DFT results

When ZrSiO4 (P4/mmm) is calculated with SevenNet-l3i5 (machine-learned potential), the atomic volume is 10 Å^3/atom. Experiment gives ZrSiO4 (I41/amd) a volume of 10.90 Å³/atom (diffraction).
When FeMo2 (Fmmm) (+3% uniaxial strain along [001]) is calculated with PET-OMat-S (machine-learned potential), the atomic volume is 15 Å^3/atom.